DFT results

We ran r2SCAN on UGeAs (P4/nmm) and found that its maximum local moment m$_{max}$ is 1.91 μ_B, its μ$_{0M}$ is 0.00 T, its unsigned degree of spin polarisation at E$_F$ is 0.0 % and its ferromagnetic stabilization energy relative to the lowest competing magnetic order is -28.7 meV per magnetic atom.

We ran r2SCAN+U on 6H-caesium manganese fluoride and found that its maximum local moment m$_{max}$ is 4.29 μ_B, its μ$_{0M}$ is 0.00 T and its ferromagnetic stabilization energy relative to the lowest competing magnetic order is -18 meV per magnetic atom. Experiment gives CsMnF3 (Pm-3m) an ordered moment of 4.77 μB (for Mn, 10 K, neutron powder diffraction).

We ran r2SCAN on K3NiSiO5 (Pc) (remark: the magnetic order is undecided) and found that its maximum local moment m$_{max}$ is 0.66 μ_B, its μ$_{0M}$ is 0.07 T and its ferromagnetic stabilization energy relative to the lowest competing magnetic order is 0.0 meV per magnetic atom.

When TiCsTe$_2$ (C2/m) is calculated with r2SCAN, the maximum local moment m$_{max}$ is 0.97 μ_B and the unsigned degree of spin polarisation at E$_F$ is 100 %.